## tantala (C2)
r²SCAN results
cell volume per atom: 11 Å^3/atom
lab value: Ta2O5 (Pmmm): volume 12.73 Å³/atom (diffraction)

## AlZnSbTe (Pca2₁)
r²SCAN results
cell volume per atom: 29 Å^3/atom

## CuPtSr₂ (R3m)
optB86b-vdW results
cell volume per atom: 31 Å^3/atom

## CdTe (P63mc)
HSE06 results
cell volume per atom: 35 Å^3/atom
lab value: CdTe (F-43m): volume 34.01 Å³/atom (diffraction)